Computed values

When scheelite-type KTcO4 is calculated with PBEsol, the calculated band-gap energy is 3.43 eV.
We ran SCAN+rVV10 on CoC2N2S2 (space group #12) (at 2 GPa) and found that its magnetic moment per atom is 0.43 μB/atom.
We ran mTASK on Al2SnS (space group I-42d) and found that its calculated lowest direct bandgap is 2.273 eV.
We ran r²SCAN on CdPt2In (space group #25) and found that its formation energy is -0.45 eV/atom.
We ran LDA on HfTi2S2Se4 (space group #156) and found that its density of states N(E) averaged over approximately E_F ± 0.2 eV is 0.239 states/eV per atom.
When AuBr3 (space group R-3m) is calculated with HSE06 (remark: doubtful), the calculated band-gap energy is 0.28 eV.
We ran r²SCAN on Y2Ir6B (space group #225) and found that its formation energy is -0.71 eV/atom.
When AgLa2Y (space group #123) is calculated with HSEsol (remark: doubtful), the mean magnitude of the group velocity on the Fermi surface is 3.232 10⁵ m/s.
We ran r2SCAN+rVV10 on 1T-MnO2 and found that its volume per atom is 10.4 Å³ per atom. In the lab, MnO2 (P42/mnm) shows a volume of 9.26 Å³/atom (diffraction).
We ran SOGGA on ZrHf2CN2 (space group #44) and found that its density of states N(E) averaged over approximately E_F ± 0.2 eV is 0.260 states/eV per atom.
When Ti6Nb3Ni2Pd (space group #65) is calculated with HSEsol, the volume per atom is 15.3 Å³ per atom.
When CsGaC2S6 (space group #148) is calculated with PET-OMat-S (machine-learned potential), the bulk modulus K is 21 GPa.
When RbCaSbI6 (space group P312) (+0.75% biaxial strain in the (0001) plane) is calculated with r²SCAN, the calculated band-gap energy is 2.80 eV.
When GaAlBAs3 (space group #156) (at 5 GPa) is calculated with r²SCAN (remark: without LO-TO splitting), the highest optical phonon frequency at Γ is 660 cm⁻¹.
We ran PBEsol on CdZn3S3Te (space group #156) and found that its stiffness matrix element C44 is 16.58 GPa, its Hill-averaged Poisson ratio is 0.340, its aggregate compressional wave velocity V_P is 4.328 km s⁻¹, its shear sound speed (polycrystalline) is 2.130 km s⁻¹ and its θ_D^el is 252.4 K.
We ran HSE06 on CrMo3Ru2 (space group #166) (-2.4% biaxial strain in the (11-20) plane) (remark: without LO-TO splitting) and found that its highest optical phonon frequency at Γ is 418 cm⁻¹.